DFT results

With PBEsol, we obtain for trigonal Cd<sub>2</sub>MgSe<sub>3</sub> (P3m1, #156) a computed band gap of 0.94 eV. Calculations on cubic MgCd<sub>3</sub>O<sub>4</sub> (P-43m, #215) with PBEsol yield a computed band gap of 0.38 eV. Calculations on rhombohedral In<sub>2</sub>GaAlO<sub>6</sub> (R3, #146) (+2% uniaxial strain along [0001]) with GW (G₀W₀@PBEsol) yield a computed band gap of 3.76 eV. With rSCAN, we obtain for sylvanite AuAgTe<sub>4</sub> (-0.75% uniaxial strain along [010]) a computed band gap of 0.00 eV. When unstrained AuAgTe4 (P2/c) is measured, the band gap is 0 eV (metallic, no gap). With PBEsol, we obtain for antiperovskite Sc<sub>3</sub>InN (-1.5% biaxial strain in the (001) plane) a computed band gap of 0.00 eV. Calculations on 1T-HfSe2 (P-3m1) with LDA (remark: doubtful: the gap is so narrow that the bands may be crossed or inverted) yield a computed band gap of 0.09 eV. Experimentally, it has a band gap of 1.22 eV (CdI2-type layered hexagonal, single crystal, 300 K, optical absorption). Calculations on LaBiAl2O6 (R32) (at 8 GPa) with HSE06@PBE yield a computed band gap of 4.06 eV. With HSE06, we obtain for monoclinic TiV<sub>2</sub>NbO<sub>8</sub> (Pm, #6) (+2% biaxial strain in the (010) plane) a computed band gap of 0.00 eV. Calculations on trigonal lanthanum yttrium oxide (P-3m1, #164) with PBEsol yield a computed band gap of 3.60 eV. With HSEsol, we obtain for monoclinic HfZr<sub>3</sub>O<sub>8</sub> (P2, #3) a computed band gap of 5.88 eV. Calculations on orthorhombic Ag<sub>5</sub>Cl<sub>3</sub>I<sub>2</sub> (Immm, #71) (+3% biaxial strain in the (001) plane) with PBEsol yield a computed band gap of 0.49 eV. Calculations on an ultrathin sheet of W<sub>3</sub>Se<sub>4</sub> with PBEsol yield a computed band gap of 0.00 eV. Calculations on hexagonal Lu<sub>4</sub>P<sub>2</sub>O<sub>3</sub> (P-6m2, #187) (on the lattice of La4P2O3) with HSEsol (remark: doubtful: the step to a band edge, which was taken from another method's bands, may not hold here) yield a computed band gap of 0.00 eV. Calculations on orthorhombic B<sub>2</sub>NSb (Amm2, #38) with r2SCAN+D3(BJ) yield a computed band gap of 0.00 eV. With WC, we obtain for tetragonal V<sub>8</sub>CN (P4/mmm, #123) (at 6 GPa) a computed band gap of 0.00 eV. With PBEsol, we obtain for monoclinic Rb<sub>2</sub>O<sub>6</sub>IBr (Cm, #8) (on the lattice of Cs2O6IBr) (remark: doubtful) a computed band gap of 3.19 eV. With PBEsol, we obtain for rhombohedral Mg<sub>3</sub>ZnSe<sub>4</sub> (R-3m, #166) (at 6 GPa) a computed band gap of 0.89 eV. Calculations on orthorhombic BaPbSn<sub>2</sub>O<sub>6</sub> (Pmm2, #25) (at 8 GPa) with HSE06@PBE yield a computed band gap of 2.97 eV. With HSE06, we obtain for tetragonal silver gallium sulfide a computed band gap of 2.18 eV. When it is measured, the band gap is 2.63 eV (chalcopyrite, direct). Calculations on orthorhombic CuTaS<sub>3</sub> (Pnma, #62) (+1.5% biaxial strain in the (001) plane) with HSE06 yield a computed band gap of 1.14 eV. As measured, unstrained CuTaS3 (Pnma) has a band gap of 1.24 eV (photoluminescence). With HSE06@PBE, we obtain for rhombohedral Ag<sub>2</sub>TaSbO<sub>6</sub> (R-3, #148) a computed band gap of 3.40 eV. With AM05, we obtain for rock-salt RbI (Fm-3m) a computed band gap of 3.85 eV. As measured, it has a band gap of 6.1 eV (rocksalt). Calculations on cubic cesium germanium bromide (Pm-3m, #221) (on the lattice of CsSnBr3) with PBE yield a computed band gap of 1.17 eV. With r2SCAN+SOC, we obtain for TiTaSi2 (Pmm2) (at 2.5 GPa) a computed band gap of 0.00 eV.